crystal	symmetry	case	method	remark	atomic volume [Å³/atom]	experiment
rhombohedral BaTiO3	R3m	-1.6% biaxial strain in the (10-10) plane	rigid-ion Morse (force field)	doubtful	12.6	unstrained BaTiO3 (R3m): volume = 12.83 Å³/atom (diffraction)